First-principles data

When Hf4GaC3 (P63/mmc) is calculated with r²SCAN, the volume is 14.3 A^3/atom.
We ran MACE-MPA-0 (machine-learned potential) on Ga3In4As4Sb3 (R3m) ((0001) biaxial strain, ε = -1%) and found that its volume is 29.3 A^3/atom.
We ran TM on W2Si (P-31m) and found that its volume is 17.5 A^3/atom.
When Hf2Sn3S6Se4 (P3m1) (pressurized to 2 GPa) is calculated with PET-MAD-S 1.6+D3(BJ) (machine-learned potential), the volume is 22.6 A^3/atom.
Experimentally, Al2Cu (I4/mcm) has a volume of 14.96 Å³/atom (diffraction). When theta-Al2Cu is calculated with SevenNet-0 (machine-learned potential), the volume is 14.8 A^3/atom.
When CaSnBi2O8 (Cmmm) is calculated with r²SCAN, the volume is 13.7 A^3/atom.
When CsZn4Bi3 (P4/mmm) is calculated with GGA-PBEsol, the volume is 28.7 A^3/atom.
We ran r2SCAN+D3(BJ)-ATM on InSiGe2C3N (Pm) and found that its volume is 12.2 A^3/atom.
We ran PET-OMat-S (machine-learned potential) on Sr2VGeO6 (Fm-3m) and found that its volume is 11.7 A^3/atom.
As measured, unstrained CaAgSb (Pnma) has a volume of 24.75 Å³/atom (diffraction). When CaAgSb (Pnma) (+0.5% biaxial strain in the (001) plane) is calculated with r2SCAN+D4+SOC, the volume is 24.8 A^3/atom.
We ran r²SCAN on Ti2AuNiCu2In2 (P-4m2) and found that its volume is 15.5 A^3/atom.
Measurements on unstrained SiC (P3m1) find a volume of 10.33 Å³/atom (diffraction). When 36H-SiC (P3m1) (-2.25% biaxial strain in the (0001) plane) is calculated with HSE06, the volume is 9.9 A^3/atom.